DFT results

## L12 Pt3Ag (space group Pm-3m)
r²SCAN results
B_0: 223 GPa

## TiMoGe4 (space group P6222)
r²SCAN results
B_0: 150 GPa

## CuV4S8 (space group F-43m)
r²SCAN results
B_0: 78 GPa

## YbPtInGa (space group Pnma)
r²SCAN results
B_0: 81 GPa

## AuZn16Ge8Si8As31 (space group P1)
HSE06 results
heat of formation: -0.2 eV per atom

## Na20CoMo9O40 (space group I-4)
r²SCAN+U results
remark: the magnetic order is undecided
maximum atomic magnetic moment μ_max: 0.50 Bohr magnetons
saturation magnetic polarisation J_s: 0.01 T
energy advantage of parallel spin alignment over the best alternative arrangement: 0.0 meV per magnetic atom

## MgSnF4 (space group P-1)
r²SCAN results
G: 33 GPa
Young's modulus: 76 GPa

## Be3Ge2SiAs6 (space group Fdd2)
r²SCAN results
magnetic moment: 0.0 Bohr magnetons per atom

## AgHf3Ti6S18 (space group P-3m1)
r²SCAN results
B_0: 34 GPa

## NaGaTe2 (space group I-42d)
HSE06 results
theoretical min. direct gap: 2.31 eV
theoretical E_g^SOC: 2.13 eV

## NaLaTa2O7 (space group Imma)
r²SCAN results
magnetic moment: 0.0 Bohr magnetons per atom

## HfTi2N3 (space group Cmmm)
r²SCAN results
heat of formation: -1.9 eV per atom

## zinc sulfide (ZnS) (space group Pnma)
rev-vdW-DF2 results
heat of formation: -0.7 eV per atom
lab value: ZnS (F-43m): formation enthalpy = -206.1 kJ/mol, or -1.068 eV/atom

## Cu3Al4O8 (space group P-1)
r²SCAN+U results
average volume per atom: 10 Å³/atom

## RbPrO2 (space group R-3m)
r²SCAN results
heat of formation: -2.8 eV per atom

## LaZr2N4 (space group Fd-3m), (210) surface
r²SCAN results
E_surf: 1.2 J/m^2